{"formula": "Zr2V3C2N3", "sg": "I4mm", "xc": "DFT (LDA)", "remark": "doubtful: it includes the strain energy of another functional's geometry", "enthalpy of formation [eV/atom]": -1.11}
{"formula": "Ga2AlB3N6", "sg": "#156", "xc": "rev-vdW-DF2", "average DOS within approximately ±0.4 eV of the Fermi level [states/eV per atom]": 0.285}
{"formula": "CrFeHgZn", "sg": "#99", "case": "at 2 GPa", "xc": "RPBE", "remark": "not the ground state; doubtful: it relaxed to a cell whose proportions differ from the given one's by over 8%", "average DOS within approximately ±0.2 eV of the Fermi level [states/eV per atom]": 0.616, "mean magnitude of the group velocity on the Fermi surface [10⁵ m/s]": 3.061, "spin polarisation in the vicinity of the Fermi level [%]": -36.91, "maximum spin magnetic moment on a single atom [μ_B]": 3.434}
{"formula": "ordered Hf0.5Ti0.5SSe", "case": "2D form", "xc": "DFT-HSE06", "remark": "doubtful: the step to a band edge, which was taken from another method's bands, may not hold here", "E_vac − E_CBM [eV]": 5.15}
{"formula": "AlScInN3", "sg": "#156", "xc": "DFT-PBE", "lowest optical phonon frequency at Γ (imaginary shown as negative) [1/cm]": 125.9, "average high-frequency dielectric constant": 8.337, "orientationally averaged refractive index in the long-wavelength limit": 2.887, "optical anisotropy Δn (ne − no)": 0.009}
{"formula": "chalcopyrite CdGeAs2", "sg": "#122", "case": "+1.5% biaxial strain parallel to (001), zero out-of-plane strain", "observed": "unstrained CdGeAs2 (I-42d): highest zone-centre phonon = 273.7 cm⁻¹ (room-temperature micro-Raman)", "xc": "DFT (LDA)", "remark": "without LO-TO splitting", "highest Γ-point phonon frequency [1/cm]": 254}
{"formula": "TaWCSi", "sg": "#160", "case": "+1% biaxial strain parallel to (0001)", "xc": "DFT-r2SCAN", "average DOS within approximately ±0.2 eV of the Fermi level [states/eV per atom]": 0.697, "mean magnitude of the group velocity on the Fermi surface [10⁵ m/s]": 4.288}
{"formula": "L10 CoPt", "sg": "#123", "observed": "volume = 13.34 Å³/atom (diffraction)", "xc": "MACE-MPA-0 (machine-learned potential)", "average volume per atom [Å³ per atom]": 13.5}
{"formula": "Ru2Rh", "sg": "C2/c", "case": "-2.4% uniaxial strain along [001]", "xc": "DFT-PBEsol", "average DOS within approximately ±0.2 eV of the Fermi level [states/eV per atom]": 0.858}
{"formula": "HfZrMoN3", "sg": "#156", "xc": "DFT-PBE", "average volume per atom [Å³ per atom]": 11.3}
{"formula": "ordered GaP0.5As0.5", "sg": "#8", "case": "-1% biaxial strain parallel to (100)", "xc": "DFT (LDA)", "remark": "doubtful", "electron effective mass [m₀]": 0.07}
{"formula": "MgZn2O3", "sg": "#119", "case": "-1.2% biaxial strain parallel to (001)", "xc": "vdW-DF-C09", "average volume per atom [Å³ per atom]": 11.9}
{"formula": "CuSe", "sg": "#129", "case": "+2.4% biaxial strain parallel to (001), zero out-of-plane strain", "observed": "unstrained CuSe (hexagonal CuSe, P63/mmc): highest zone-centre phonon = 262 cm⁻¹ (powder, micro-Raman spectroscopy)", "xc": "DFT (LDA)", "remark": "without LO-TO splitting", "highest Γ-point phonon frequency [1/cm]": 238}
{"formula": "MnCoNi2", "sg": "#12", "xc": "DFT (LDA)", "volumetric mass density [g/cm3]": 9.690, "average nearest-neighbour interatomic distance [Å]": 2.391, "cell parameter a [Å]": 8.048, "lattice parameter b [Å]": 2.396, "unit-cell edge length c [Å]": 4.170, "conventional unit cell angle β [degrees]": 99.70}
{"formula": "Pb3ZrTi2O9", "sg": "#65", "case": "at 8 GPa", "xc": "DFT-r2SCAN", "harmonic mean of the directional hole effective masses [m₀]": 0.472}
{"formula": "AlCu", "sg": "#166", "xc": "DFT-r2SCAN", "average DOS within approximately ±0.2 eV of the Fermi level [states/eV per atom]": 0.310, "mean magnitude of the group velocity on the Fermi surface [10⁵ m/s]": 9.450}